{"compound": "trigonal YBiSc2O6", "space_group": "P-3m1, No. 164", "system": "1/1 superlattice", "method": "PBEsol", "remark": "doubtful: it includes the strain energy of another functional's geometry", "formation energy per atom [eV atom⁻¹]": -3.0}
{"compound": "L12 Ni3Fe", "space_group": "Pm-3m", "method": "revPBE", "remark": "doubtful: it includes the strain energy of another functional's geometry", "formation energy per atom [eV atom⁻¹]": -0.1}
{"compound": "hexagonal ZrC", "space_group": "P6_3mc, No. 186", "method": "PBE", "average volume per atom [Å³/atom]": 15, "experiment": "ZrC (Fm-3m): volume 12.98 Å³/atom (298 K, diffraction)"}
{"compound": "CuAgPdSn", "space_group": "P21", "system": "2 + 2 superlattice", "method": "LDA", "density of electronic states g(E) within roughly 0.4 eV on either side of the Fermi level [states/eV per atom]": 0.349}
{"compound": "CoPd", "space_group": "P-3m1", "system": "3 + 3 superlattice", "method": "PBE", "total magnetic moment per atom [μB per atom]": 1.0, "experiment": "CoPd (Fm-3m): saturation moment per atom 1.16 μB (extrapolated to 0 K and infinite field, magnetic induction)"}
{"compound": "half-Heusler DyPtBi", "method": "PBE", "remark": "doubtful", "density of electronic states g(E) within roughly 0.4 eV on either side of the Fermi level [states/eV per atom]": 1.842, "spin polarization P close to the Fermi level [%]": -84.20}
{"compound": "rhombohedral LaAlO3", "space_group": "R-3c, No. 167", "method": "PBEsol", "remark": "doubtful", "mh* (harmonic average over directions) [m_0]": 1.614}
{"compound": "In2IBr", "space_group": "Amm2", "system": "1 + 1 superlattice", "method": "PBE", "mh* (harmonic average over directions) [m_0]": 0.222}